First-principles data

Nb3MoN4 in Pmm2, +4.5% axial strain in the [010] direction / LAK / calculated band gap: 0.00 eV
SnHf6Ge7 in C2/m / PBEsol / calculated band gap: 0.00 eV
ordered SnS0.5Se0.5 in Pmm2, under uniaxial strain of -1.5% in the [010] direction, other dimensions fixed / PBEsol / calculated band gap: 0.00 eV
ordered Mo0.5W0.5S0.5Se1.5 in P3m1 / B3LYP / calculated band gap: 1.66 eV
GeSi2O6 in C2, under uniaxial strain of +2% in the [001] direction, other dimensions fixed / PBEsol / calculated band gap: 4.65 eV
Bi2AsSb3Se4Te5, sheet / HSE06@PBE / calculated band gap: 0.93 eV
B4PAs2Sb in Pmm2 / PBE+D4 / calculated band gap: 0.69 eV
Ga3AlN2As2 in P3m1, at 2.5 GPa / r²SCAN+D3(BJ) / calculated band gap: 0.00 eV
Fe2Co3Ni3 in Pmmm / rev-vdW-DF2 / calculated band gap: 0.00 eV
SrTiO3 in Pm-3m, at 20 GPa / HSE06 / calculated band gap: 3.57 eV; vs expt.: SrTiO3 (Pm-3m) at ambient pressure: band gap 3.2 eV (powder, photoelectrochemical photocurrent spectrum)
zinc-blende aluminum monophosphide in F-43m, (110) in-plane biaxial strain of -2.4% / LDA / calculated band gap: 1.14 eV; vs expt.: unstrained AlP (zincblende, F-43m): band gap 2.4 eV (indirect)
rubidium hexafluoroarsenate(V) (RbAsF6) in R-3, under uniaxial strain of -2.4% in the [0001] direction, other dimensions fixed / GLLB-SC / calculated band gap: 8.85 eV
AlAs in P63mc, on the lattice of AlP / GW (G₀W₀@PBE) / calculated band gap: 2.33 eV; vs expt.: unstrained AlAs (F-43m): band gap 2.16 eV
ordered In0.5Ga0.5N in P-4m2, -1% axial strain in the [100] direction / HSE06@PBE / calculated band gap: 1.12 eV; vs expt.: In0.5Ga0.5N (alloy, wurtzite, P63mc): band gap 1.75 eV (film, 295 K, optical absorption)
ordered GaTe0.25Se0.5S0.25 in P3m1 / PBE+D3(BJ) / calculated band gap: 0.60 eV
HgZn2STe2 in P3m1 / HSE06 / calculated band gap: 0.25 eV
BaPbZr2O6 in Pmm2, (001) in-plane biaxial strain of -1% / mBJ / calculated band gap: 4.34 eV
ordered Ba0.5Sr0.5ZrO3 in Imm2 / MS2 / calculated band gap: 3.84 eV
lithium bromide (LiBr) in P63/mmc, (10-10) in-plane biaxial strain of -3% / GW (G₀W₀@PBE) / calculated band gap: 7.13 eV; vs expt.: unstrained LiBr (rock salt, Fm-3m): band gap 7.6 eV (mostly low-temperature values)
silicon(IV) iodide (SiI4) in P-43m / rev-vdW-DF2 / calculated band gap: 1.43 eV
LiH2N in Fddd / PBE+D3 / calculated band gap: 3.55 eV
In4Sb3I3 in P2/m / PBEsol / calculated band gap: 0.00 eV
Ru11Rh in Amm2, (010) in-plane biaxial strain of +1.2% / PBEsol / calculated band gap: 0.00 eV
cubic BAs in F-43m, +1.12% shear strain between [110] and [001] / LDA / calculated band gap: 1.05 eV; vs expt.: unstrained BAs (zincblende, F-43m): band gap 1.82 eV
In3PAsSb in Cm, -1.5% uniaxial strain along [100] / r2SCAN / calculated band gap: 0.17 eV
diopside (calcium magnesium disilicate) / PBEsol+D3(BJ) / calculated band gap: 5.32 eV
ZrSnSe4 in P-3m1, on the lattice of ZrSnS4 / HSE06 / calculated band gap: 0.45 eV
caesium bromide (CsBr) in Fm-3m, cell parameters taken from RbBr / PBEsol / calculated band gap: 4.64 eV; vs expt.: unstrained CsBr (Pm-3m): band gap 7.3 eV
Bi2RuAlO6 in Fm-3m, under 8 GPa pressure / r2SCAN / calculated band gap: 0.00 eV
TiSn3S8 in R-3m, under uniaxial strain of +2% in the [1-100] direction, other dimensions fixed / GLLB-SC / calculated band gap: 1.42 eV
V2SSe2 in P-3m1, at 1 GPa / LDA / calculated band gap: 0.00 eV
SrSnSe2 in R-3m / PBEsol / calculated band gap: 0.99 eV